When rhombohedral ordered ScGa0.5Al0.5O3 [R3] is calculated with SevenNet-0 (machine-learned potential), the lowest optical phonon at the zone centre (negative if imaginary) is 175.2 cm⁻¹.
We ran PBEsol on CdZnSeTe [P3m1] (+0.8% uniaxial strain along [11-20]) and found that its lattice constant a is 4.260 Å, its lattice constant c is 7.121 Å, its density is 5.670 g/cm³, its mean distance to the nearest neighbour is 2.585 Å, its shortest distance from Zn to its first shell of neighbours is 2.546 Å and its longest distance from Zn to its first shell of neighbours is 2.627 Å.
When Ga2AlN3 [Imm2] is calculated with PBE, the calculated band gap is 2.28 eV. Experiment gives Ga2AlN3 (alloy, P63mc) a band gap of 4.09 eV (film, photoluminescence peak).
We ran PBE on cubic MgO6ReSr2 [Fm-3m] (at 5 GPa) and found that its volume is 12.2 Å³/atom. As measured, MgO6ReSr2 (I4/mmm) at ambient pressure has a volume of 12.30 Å³/atom (diffraction).
We ran PET-OMat-S (machine-learned potential) on monoclinic B4Fe3Mn [Pm] ((001) biaxial strain, ε = +2%) and found that its energy relative to the unstrained cell is 8.806 meV/atom and its mean in-plane stress, positive in tension is 8.645 GPa.
We ran SevenNet-0 (machine-learned potential) on tetragonal ordered Mg0.4Zn0.6O [I-4m2] and found that its volume is 12.4 Å³/atom.
We ran HSE06 on hexagonal O3SrTi [P63/mmc] and found that its calculated band gap is 3.30 eV. When O3SrTi (perovskite) is measured, the band gap is 3.2 eV (indirect, approximate).
We ran PBE on CdZn3S2Se2 [P3m1] (at 6 GPa) (remark: doubtful) and found that its static permittivity is 9.5.
When hexagonal Co4GePt [P-6m2] is calculated with LDA (remark: doubtful: it includes the strain energy of another functional's geometry), the energy of formation is 0.01 eV/atom.
When monoclinic Al9Ir2 [P21/c] (ε_[001] = -2.4%, uniaxial) is calculated with LDA, the density of states within about 0.4 eV of the Fermi level is 0.218 states/eV per atom.
We ran PBE on tetragonal CoMnNi3Pt3 [P-4m2] and found that its energy of formation is -0.17 eV/atom.
We ran MACE-MPA-0 (machine-learned potential) on cubic Ba2CaO6Os [Fm-3m] (at 3 GPa) and found that its volume is 14.8 Å³/atom. Measurements on Ba2CaO6Os (Fm-3m) at ambient pressure find a volume of 14.60 Å³/atom (diffraction).
We ran PET-OMat-S (machine-learned potential) on orthorhombic ordered Mg0.5Hg0.5Se0.5Te0.5 [Pmm2] (constrained to the CdHgSeTe lattice) and found that its bulk modulus is 31 GPa.
When Co2PtPd [Cmmm] (spins ferromagnetic) is calculated with PBEsol, the density of states within about 0.4 eV of the Fermi level is 1.224 states/eV per atom, the spin polarisation near the Fermi level is -69.29 % and the largest spin moment on one atom is 2.003 μB.
We ran r²SCAN on hexagonal HfLa2N2Se2 [P-6m2] and found that its energy of formation is -1.53 eV/atom.
When monoclinic NaNbO3 [Pm] is calculated with GW (G0W0 from PBE), the calculated band gap is 3.34 eV. When NaNbO3 (orthorhombic perovskite, Pbcm) is measured, the band gap is 3.45 eV.
When tetragonal CuN2Si [I-42d] (at 2.5 GPa) is calculated with LDA (remark: doubtful), the density of states within about 0.2 eV of the Fermi level is 0.870 states/eV per atom and the spin polarisation near the Fermi level is 5.77 %.
We ran LDA on Y6InGaN8 [C2/m] and found that its hole mass (harmonic mean over directions) is 0.615 m_e.
When hexagonal Cl2KPPb2 [P-6m2] (at 2 GPa) is calculated with PBEsol, the lowest optical phonon at the zone centre (negative if imaginary) is 47.11 cm⁻¹.
When tetragonal CeDyFe2Si2 [P4mm] is calculated with PBEsol, the density of states within about 0.2 eV of the Fermi level is 1.757 states/eV per atom, the spin polarisation near the Fermi level is -58.87 % and the largest spin moment on one atom is 4.697 μB.
We ran PBEsol on ScAlN2 [C2/m] (+4.5% shear strain between [010] and [100]) and found that its mean distance to the nearest neighbour is 2.059 Å, its shortest distance from Al to its first shell of neighbours is 2.010 Å and its longest distance from Al to its first shell of neighbours is 2.204 Å.
We ran PBE on monoclinic ordered PtGe0.125Si0.875 [Pm] ((001) biaxial strain, ε = -1.2%) and found that its lattice constant a is 5.952 Å, its lattice constant b is 3.592 Å, its lattice constant c is 11.52 Å, its density is 12.34 g/cm³, its mean distance to the nearest neighbour is 2.442 Å and its shortest distance from Si to its first shell of neighbours is 2.422 Å.
We ran PBEsol on rhombohedral Al2O6PbZr [R32] and found that its calculated smallest direct gap is 2.831 eV.
When cubic B6La [Pm-3m] is calculated with PBEsol, the volume is 10.1 Å³/atom. Measurements on it find a volume of 10.26 Å³/atom (diffraction).